Calculated properties

crystal; space group; system; theory; computed Eg [eV]; experimental value
Sn3Ag2Ba; P6/mmm; -; vdW-DF3-opt1; 0.00; -
RbLiCl2; P4/nmm; +2.4% uniaxial strain along [001]; DD-r²SCANH+SOC; 8.24; -
CuRuHf2; Fm-3m; +1.6% uniaxial deformation along [110], cell otherwise fixed; HSE06; 0.00; -
WB2; Pmmn; -; PBEsol; 0.00; WB2 (P63/mmc): band gap 0 eV (metallic, no gap)
MnScCsCl6; P312; -; LDA; 2.08; -
Sn2GeSe6; R-3; -; CAM-B3LYP; 3.27; -
ZnAgPd2; Fm-3m; at a pressure of 8 GPa; HSE06; 0.00; -
CO2; R-3c; -; HISS; 9.49; -
wurtzite BeS; P63mc; at 8 GPa; HSE06; 4.39; BeS (F-43m) at ambient pressure: band gap 5.5 eV
Al2Cu2NiIrW2; P-4m2; using the Ti2IrNiCu2Al2 cell parameters; HSE06; 0.00; -
PtAu; P-6m2; -; HSE06; 0.00; Au0.5Pt0.5 (alloy): band gap 0 eV (metallic, no gap)
Sn2Al3RuY3; P-62m; using the Sc3RuAl3Sn2 cell parameters; LDA; 0.00; -
Al2AgBa; R-3m; -; AM05; 0.00; -
SnSiO4; Pmmm; -; r²SCAN+D3(BJ)-ATM; 2.69; -
InCsCl2; R-3m; using the CsInBr2 cell parameters; HSE06; 3.87; -
ZrSSe; P3m1; -; HSE06+D3; 1.33; ZrSSe (P-3m1): band gap 1.46 eV (single crystal, n-type, approximate)